cubic Cs2CdPbI6 (Fm-3m)
functional: DFT (PBEsol)
hole mass (harmonic mean over directions): 0.473 m_e
shear modulus (Hill average): 7.80 GPa
Young's modulus (Hill average): 20.72 GPa
elastic constant C11: 38.46 GPa
elastic constant C12: 10.81 GPa

monoclinic Ni3Sn2Sb2 (C2/m), (100) plane strained biaxially by +1%
functional: DFT (PBEsol)
longest distance from Sb to its first shell of neighbours: 2.679 Å
strain normal to the (100) plane: -1.019 %

Pt2Si3 (P63/mmc), +1.6% biaxial strain in the (0001) plane, other dimensions held
functional: LAK
density of states within about 0.2 eV of the Fermi level: 0.266 states/eV per atom

CuCrSi2O6 (C222)
functional: PBE+U
formation energy: -2.4 eV/atom

PbMgSeTe (P3m1)
functional: PBE0@PBE
theoretical smallest direct gap: 3.078 eV

rhombohedral ordered ZnS0.6Se0.2Te0.2 (R3m), (0001) plane strained biaxially by -2.4%
functional: DFT (LDA)
energy relative to the unstrained cell: 11.61 meV/atom
mean in-plane stress, positive in tension: -3.809 GPa

NaCl-type CsCl
functional: DFT (r2SCAN)
theoretical smallest direct gap: 5.489 eV
measured: CsCl (Pm-3m): band gap = 8.1 eV

tetragonal ordered Ta0.5Nb0.5O2 (I4_1md)
functional: PET-OMat-S (machine-learned potential)
lowest optical phonon at the zone centre (negative if imaginary): 77.44 cm⁻¹

InGa3N4 (Cm)
functional: HSE06@PBE
theoretical smallest direct gap: 2.171 eV
measured: InGa3N4 (alloy, P63mc): band gap = 2.55 eV (film, 105 nm, 295 K, optical transmission)

beta-Ge3N4 (P63/m), started as P63
functional: WC
theoretical band gap: 2.1 eV

thenardite (Na2SO4)
functional: MACE-MPA-0+D3(BJ) (machine-learned potential)
volume: 13 Å³/atom
measured: volume = 12.67 Å³/atom (diffraction)

Cd5Se2Te3 (I-4m2)
functional: mBJ
hole mass (harmonic mean over directions): 0.342 m_e

orthorhombic Cu2ScGaO4 (Imm2)
functional: hybrid DFT (HSE06)
theoretical smallest direct gap: 2.983 eV

tetragonal Mo5As4 (I4/m)
functional: SCAN
theoretical band gap: 0.0 eV

cubic Ti3Co5 (Im-3m)
functional: SevenNet-l3i5 (machine-learned potential)
lowest optical phonon at the zone centre (negative if imaginary): -69.28 cm⁻¹

orthorhombic PbZrO3 (Amm2), +2% [010] uniaxial strain
functional: DFT (r2SCAN)
longest distance from Pb to its first shell of neighbours: 2.657 Å
mean transverse strain: -0.616 %